First-principles data

formula  space group  case  theory  remark  result  measured
ZrNb2C3  I4/mmm  -  r²SCAN  -  density 7.34 g/cm^3; energy above the convex hull of competing phases 34 meV atom⁻¹; cohesive energy of the solid 7.65 eV atom⁻¹; N(E_F) 0.32 per eV per atom  -
CaHf3S6  I41/amd  -  r²SCAN+rVV10, for the best-conducting or the mean polarisation  above a zero of ε1 at 1.50 eV that is too damped to count  lowest plasmon energy for the most conductive or the average polarisation 19.63 eV  -
Mg3Ga3N5  P2/m  (001) surface  r²SCAN  -  IP 3.71 eV  -
ZrMo6S8  P-1  -  an independent-particle absorption spectrum (r²SCAN, shifted to HSE06's gap)  -  independent-particle birefringence Δn in the long-wavelength limit 0.637; variation of the optical absorption onset with polarisation 0.19 eV; independent-particle refractive index in the long-wavelength limit 3.97; IPA optical dielectric constant 15.74; photovoltaic efficiency limit for an absorber thickness of 100 nm 21.0 %; computed optical absorption edge minus bandgap 0.17 eV  -
rock-salt LaN  -  temperature: 600, bands: hse06, doping: 19  Boltzmann transport at a constant relaxation time (r²SCAN's bands fitted to HSE06's, with spin-orbit coupling)  -  n-type Seebeck coefficient S (10¹⁹ cm⁻³, 600 K, CRTA) -344 uV/K; conductivity effective mass m*_c for 10¹⁹ cm⁻³ n-type doping at 600 K 0.29 m₀; N_v*K* for 10¹⁹ electrons/cm³ at T = 600 K 4.0; peak thermoelectric power factor (PF) for electrons at 600 K with a constant relaxation time of 10 fs 25.2 μW/(cm K²); maximum n-type power factor along the best axis at 600 K (τ = 10 fs) 25.2 μW/(cm K²); n-type PF_best/PF_worst at 600 K and the optimal doping for the best axis 1.0  -
Li2Cu5Zn5  P3m1  -  r²SCAN  -  heat of formation -0.12 eV atom⁻¹  -
GeRuTe  Pmn21  -  HSE  -  computed minimum direct energy gap 1.05 eV  -
Mn4Ti3Ge2O18  C2/m  -  r²SCAN+U  -  density 4.78 g/cm^3; energy above the convex hull of competing phases 27 meV atom⁻¹  -
Al3S4  Fd-3m  spin-orbit: if heavy  r²SCAN  -  r2SCAN logarithmically averaged phonon energy ħω_log, with the spin-orbit coupling correction if any 20.3 meV; clean-limit λ_L (r2SCAN, SOC-corrected where applicable) 53 nm; r2SCAN superconducting coherence length in the clean limit, including any spin-orbit correction 1879 nm; product λ⟨ω²⟩ of EPC constant and mean square phonon frequency in r2SCAN, with any SOC correction 361 meV²  -
covellite CuS  P63/mmc  -  r²SCAN  -  heat of formation -0.28 eV atom⁻¹  formation enthalpy -52.3 kJ/mol (hexagonal, 298 K)
InO  I4/mmm  start: r²SCAN  G0W0 from r²SCAN  -  minimum direct G0W0 band gap (r2SCAN starting point) 1.91 eV; smallest vertical gap minus band gap by single-shot GW on r2SCAN orbitals 0.00 eV  -
GeSbTe  P3m1  -  r²SCAN+rVV10  -  heat of formation -0.03 eV atom⁻¹  -
GaV4N3  P63/mmc  -  DFT-LDA  -  atomic volume 9.4 A^3/atom  -
Co8Ir  I4/mmm  -  r²SCAN  -  shear modulus μ 104 GPa; Young's modulus E 269 GPa  -
diaspore (AlO(OH))  -  temperature: 300  r²SCAN  -  κ_L along the highest-κ direction at 300 K (r2SCAN, BTE) 44.03 W/mK; mean κ_lat at 300 K with no phonon–isotope scattering (r2SCAN phonon BTE) 29.05 W/mK; four-phonon scattering fraction for heat-carrying modes at 300 K from the Boltzmann transport equation with r2SCAN 5.0 %; r2SCAN BTE mean free path Λ_50 at 50% thermal conductivity accumulation at 300 K 28.2 nm; r2SCAN phonon thermal conductivity in the a direction at 300 K from Boltzmann transport theory 21.58 W/mK; BTE-calculated b-direction phonon thermal conductivity κ_ph at 300 K in r2SCAN 21.30 W/mK  AlO(OH) (Pmn21): thermal conductivity 10.9 W/(m K) (polycrystal, 295 K, time-domain thermoreflectance)
CaTh2CuAs3Te  C2  -  r²SCAN  -  compression modulus 65 GPa  -